## CoCd₃RbF₉ (space group Cc)
DFT-r2SCAN results
magnetic moment per atom: 0.2 μB per atom

## tetragonal GdC₂
DFT-r2SCAN results
remark: not the ground state
magnetic moment per atom: 2.3 μB per atom

## Fe2Co2PtNi (space group Amm2), +1.2% biaxial strain in the (010) plane
DFT-PBEsol results
magnetic moment per atom: 1.6 μB per atom

## NbHf₂TiO₈ (space group C2/m)
DFT-PBE results
magnetic moment per atom: 0.1 μB per atom

## GaAuMn₆C₂ (space group P4/mmm), -0.5% equibiaxial strain in (100)
DFT-r2SCAN results
magnetic moment per atom: 1.8 μB per atom

## ordered Zn₀.₅Cd₀.₅CuF₄ (space group I422)
r²SCANh results
magnetic moment per atom: 0.2 μB per atom

## VNO₅ (space group P4/n)
PBE+U results
magnetic moment per atom: 0.0 μB per atom

## BiPbFeSr (space group I4/mmm)
DFT-PBEsol results
remark: not the ground state
magnetic moment per atom: 0.6 μB per atom

## VSn₂Se₆, freestanding sheet
DFT (LDA) results
magnetic moment per atom: 0.1 μB per atom

## L12 FePd3 (space group Pm-3m)
DFT-PBEsol results
magnetic moment per atom: 1.1 μB per atom
experiment: saturation moment per atom = 1.09 μB (experimental moment per formula unit)

## Fe₂LaBaO₆ (space group Fm3̄m), magnetic ordering: ferromagnetic
LAK results
magnetic moment per atom: 0.9 μB per atom

## CoIrSi (space group Pm)
DFT-PBEsol results
magnetic moment per atom: 0.1 μB per atom

## cubic K2ReBr6 (space group Fm-3m), -2% biaxial strain in the (111) plane
optB86b-vdW results
remark: not the ground state
magnetic moment per atom: 0.3 μB per atom

## Pt4Co2Ge3 (space group Amm2), +0.5% biaxial strain in the (001) plane
DFT-PBE results
magnetic moment per atom: 0.2 μB per atom

## SrFe2Ge2O8 (space group P-3)
PBE+U results
magnetic moment per atom: 0.0 μB per atom

## NiCo₂Rh (space group Pmm2)
r²SCAN+rVV10 results
magnetic moment per atom: 1.4 μB per atom

## NiO (space group Fm3̄m)
DFT (LDA) results
remark: not the ground state
magnetic moment per atom: 0.0 μB per atom

## SnCoCu₂S₄ (space group Fmm2), +1% equibiaxial strain in (001)
DFT-PBEsol results
magnetic moment per atom: 0.0 μB per atom

## NiMoSi (space group F4̄3m)
DFT-PBEsol results
magnetic moment per atom: 0.4 μB per atom

## SiVN2F2 (space group Pm)
DFT-r2SCAN results
magnetic moment per atom: 0.2 μB per atom

## ReW₂NbSe₈ (space group P3m1)
DFT-PBEsol results
magnetic moment per atom: 0.0 μB per atom

## NiCo₄Zr₅ (space group P4/mmm)
DFT-PBE results
magnetic moment per atom: 0.0 μB per atom

## Hf3VO8 (space group C2/m), +3% uniaxial strain along [010]
DFT-PBEsol results
magnetic moment per atom: 0.1 μB per atom

## MnCoB2 (space group Pmn21)
WC results
magnetic moment per atom: 0.5 μB per atom
experiment: Co0.5Mn0.5B (alloy, Pnma): saturation moment per atom = 0.4245 μB (VSM)

## KMgNiO6I (space group P312)
mBJ results
magnetic moment per atom: 0.2 μB per atom

## β-MnO2 (space group P42/mnm), -1.5% biaxial strain in the (100) plane, other dimensions held
DFT-PBE results
magnetic moment per atom: 0.0 μB per atom

## AlCo₃F₁₂ (space group Im3̄m)
PBE+U results
magnetic moment per atom: 0.8 μB per atom

## FeScLa₂O₆ (space group R3̄)
DFT-PBEsol results
magnetic moment per atom: 0.1 μB per atom

## Zn₃NiGe₂O₈ (space group Pmc2₁)
DFT-r2SCAN results
magnetic moment per atom: 0.1 μB per atom

## cohenite (Fe₃C)
LAK results
magnetic moment per atom: 1.9 μB per atom
experiment: saturation moment per atom = 1.2 μB (cementite, 291 K, average per Fe atom at 18 C)

## Ni₂Pt (space group Cmcm)
DFT-r2SCAN results
magnetic moment per atom: 0.6 μB per atom

## CrGe₂S₃ (space group Immm), +2.4% [001] uniaxial strain, lateral dimensions fixed
DFT-PBEsol results
magnetic moment per atom: 0.7 μB per atom